Simulation summary

Sc<sub>4</sub>Ru [#87]
functional: PBEsol+DMFT
largest persistent d-electron local moment in the paramagnet: 0.015 μ_B
highest instantaneous on-site magnetic moment of the d electrons: 1.437 μ_B
quasiparticle mass enhancement: 1.007

TaW [Cmme]
functional: PBEsol
atomic volume: 16.6 Å3/atom

ScZn3GaO6 [R3m]
functional: PBEsol
conduction-band effective mass: 0.28 m_e

CaClI [#156]
functional: HSE06+BSE
binding energy of the lowest Q = 0 exciton: 1.083 eV
photon energy of the first optically allowed exciton resonance: 4.392 eV
real part of the complex refractive index at 589 nm with excitonic effects: 1.978

scandium oxysulfide [#164]
functional: PBEsol
atomic volume: 13.2 Å3/atom
lab value: Sc2O2S (P63/mmc): volume 13.43 Å³/atom (diffraction)

SrCa<sub>2</sub>As<sub>2</sub> [#164], ε<sub>biax</sub> = -1.2% in the (0001) plane
functional: r²SCANh
theoretical lowest direct bandgap: 2.751 eV

Ti<sub>2</sub>Sn<sub>3</sub>S<sub>7</sub>Se<sub>3</sub> [#156], ε_[11-20] = +0.75%, uniaxial
functional: rVV10
uniaxial tensile stress (negative in compression): 0.716 GPa

red lead [#55], ε_[010] = +1.5%, uniaxial
functional: PBEsol
lowest Γ-point phonon frequency excluding acoustic modes (imaginary reported as negative): 29.83 cm⁻¹
relative permittivity ε<sub>r</sub> (electronic contribution, averaged over directions): 6.856
zero-frequency electronic refractive index (directional average): 2.618
lab value: unstrained Pb3O4 (phase not stated): refractive index 2.42 (powder, at 589 nm, pigment)

PtIr2 [P-3m1]
functional: PBEsol+SOC
D(E) averaged from about 0.2 eV below to about 0.2 eV above E<sub>F</sub>: 1.119 states/eV per atom

TaWMoN<sub>3</sub> [#146]
functional: PBEsol
remark: without LO-TO splitting
highest optical phonon frequency at Γ: 561 cm⁻¹

VTi<sub>3</sub>C<sub>4</sub> [#139]
functional: PET-MAD-S 1.6 (machine-learned potential)
remark: without LO-TO splitting
highest optical phonon frequency at Γ: 645 cm⁻¹

Mo<sub>2</sub>RuAg [#99]
functional: r²SCAN+D3(BJ)-ATM
atomic volume: 15.6 Å3/atom